According to GGA-PBEsol, Mo has a volume of 15.3 Å³/atom. Experimentally, it has a volume of 15.58 Å³/atom (diffraction).

According to MACE-MPA-0 (machine-learned potential), La$_8$O$_4$S$_7$Se (P1) has a transverse speed of sound in a polycrystal of 2.415 km/s and an elastic Debye temperature of 282.9 K.

According to PET-MAD-S 1.6 (machine-learned potential), neutral Sb$_{\mathrm{Al}}$ in AlAs$_3$In$_3$Sb (R3m) (vs. pure elements, 32 atoms/cell) has a formation energy of 2.08 eV.

According to GGA-PBE, the (010) surface plane of CN$_2$Nb$_2$Ta (Immm) (8.8 Å thick film) has a work function of 3.43 eV.

According to r2SCAN meta-GGA, S$_{\mathrm{P}}$ in BInNP (R3m) (dopant: S, 25%) has a theoretical widest gap near the Fermi level of 0.330 eV and a theoretical gap between filled and empty levels of 0.000 eV.

At the GGA-PBEsol level, neutral Va$_{\mathrm{N}}$ (site 1 of 2) in beta-NV$_2$ (P-31m) (N-rich environment, 27 atoms per supercell) (remark: doubtful) shows a formation energy of 4.09 eV.

According to rigid-ion Morse (force field), the (001) surface plane of γ-AlLiO$_2$ (9.4 Å thick film) has a surface energy of 2.00 J/m2.

At the GGA-PBEsol level, Mg$_2$S$_5$Zn$_3$ (R3m) shows a lattice constant a of 3.863 Å, a lattice constant c of 47.58 Å, a density of 3.282 g/cm³, a mean distance to the nearest neighbour of 2.349 Å and a shortest distance between two atoms of 2.319 Å.

According to GGA-PBE, the (010) surface plane of N$_3$TiVW (Amm2) (8.5 Å thick film) has a work function of 4.13 eV.

According to GGA-PBEsol, Ga2B3N2P3 (Cm) has a formation energy of -0.32 eV/atom.

At the r2SCAN meta-GGA level, As substituting for Ge (site 2 of 2) in GeSi3 (Cm) (12.5% As) shows a lattice constant a of 13.90 Å, a lattice constant b of 3.940 Å, a lattice constant c of 6.303 Å, a mean distance from the doped site to its 4 nearest neighbours of 2.404 Å and a change in volume per atom of -0.177 %.

At the PBE+D4+U level, a 2D sheet of CdCl$_8$HgZn$_2$ (remark: doubtful: it includes the strain energy of another functional's geometry) shows an energy of mixing from CdZnCl4 and HgZnCl4 as such sheets of 0.660 meV/atom.

At the GFN1-xTB (tight binding) level, WMo3Se8 (Pmm2) (remark: doubtful: it relaxed to a cell whose proportions differ from the given one's by over 8%) shows a volume of 19.7 Å³/atom.

At the GGA-PBEsol level, Pb$_5$SSe$_2$Te$_2$ (R3m) shows a volume of 29.7 Å³/atom.

At the PET-OMAD-S (machine-learned potential) level, AlN$_5$Sc$_3$Y (Cm) shows a volume of 11.3 Å³/atom.

According to GGA-PBEsol, a 2D sheet of PdPtS$_2$Te$_2$ has a lattice constant a of 5.589 Å, a lattice constant b of 5.737 Å, a mean distance to the nearest neighbour of 2.353 Å, a height between the outermost atoms of 2.173 Å and a mean distance from Te to its 3 nearest neighbours of 2.627 Å.

At the PET-MAD-S 1.6+D3(BJ) (machine-learned potential) level, I$_4$SSb$_4$Se$_3$ (Pm) shows a volume of 31.5 Å³/atom.

According to PBE+D3(BJ), a neutral Mg interstitial in α-MgCl2 (R-3m) (under +2% of biaxial strain in the (0001) plane, 36-atom cell, Cl-rich) has a formation energy of 8.86 eV.

At the PET-OMat-S (machine-learned potential) level, the (100) surface plane of O$_4$RuW (P-42$_1$m) (7.1 Å thick film) shows a surface energy of 1.54 J/m2.

According to PBE+D3(BJ), a 2D sheet of SeTeW (P-3m1) (3-layer slab) (remark: doubtful) has an ionization potential of 4.75 eV.

At the GGA-PBE level, AuSn4 (C2/c) shows a density of states within about 0.4 eV of the Fermi level of 0.411 states/eV per atom.

According to PET-OMAD-S (machine-learned potential), IrMo$_2$RuSi$_8$ (Cmmm) (remark: doubtful: the cell and its end members may not have kept one structure) has an energy of mixing from RuMo3Si8 and RuIr3Si8 in the Cmmm structure of 36.73 meV/atom.

According to PBE+D3(BJ), a sheet of In2SeS (P63mc) (1 layer) has a formation energy of -0.46 eV/atom.

According to PET-OMat-S (machine-learned potential), GaInN$_2$ (P3m1) has a bulk modulus of 137 GPa.